Simulation summary

Task: estimate the HISS result for Co3 Ir1 Pt8 (No. 12).
Answer: density of states within about 0.4 eV of the Fermi energy 0.435 states/eV per atom, spin polarisation in the vicinity of the Fermi level -1.52 %, largest local magnetic moment (spin contribution) 2.552 μB and mixing enthalpy with respect to Immm IrPt2 and Immm CoPt2 -40.63 meV per atom

Q: What does DFT (PBEsol) give for Cu1 Ru2 Ta1 (No. 225)?
A: The elastic stiffness c44 is 133.9 GPa, the Drude ħω_p (rms average over x, y and z) is 5.444 eV, the direction-averaged ρλ is 6.402 10⁻¹⁶ Ω m², the ν_VRH is 0.359, the polycrystalline P-wave velocity is 5.239 km s⁻¹ and the polycrystalline transverse sound velocity is 2.458 km s⁻¹.

Task: estimate the PET-OMAD-S (machine-learned potential) result for Y4N2Br5Cl (Cm).
Answer: polycrystalline transverse sound velocity 1.647 km s⁻¹ and Debye characteristic temperature from elastic data 185.8 K

Q: What does rVV10 give for Sb4Se4TeS (P2/m) (-1.5% biaxial strain in the (001) plane, other dimensions held) (remark: doubtful: differences from other cells or methods may come from unequal k-meshes, smearings or other settings; without LO-TO splitting)?
A: The top zone-centre optical mode is 197 cm⁻¹.

Task: estimate the r²SCAN+rVV10 result for Cl4 O1 Os1 Tl1 (No. 12).
Answer: density of states within about 0.2 eV of the Fermi energy 0.406 states/eV per atom

Q: What does DFT (PBEsol) give for Ac1 Cu1 O6 Se1 (No. 149) (remark: doubtful: two programs disagree under PBEsol)?
A: The net magnetic moment μ is 0.22 μB/atom.

Task: estimate the PET-OMat-S (machine-learned potential) result for MgMnCo2 (P4/mmm) (-1.5% biaxial strain in the (001) plane).
Answer: average volume per atom 12.4 Å^3/atom

Q: What does DFT (LDA) give for Ni1 S2 (No. 58) (remark: without LO-TO splitting)?
A: The top zone-centre optical mode is 422 cm⁻¹.
When Ni1 S2 (Pa-3) is measured, the highest zone-centre phonon is 490 cm⁻¹ (Raman).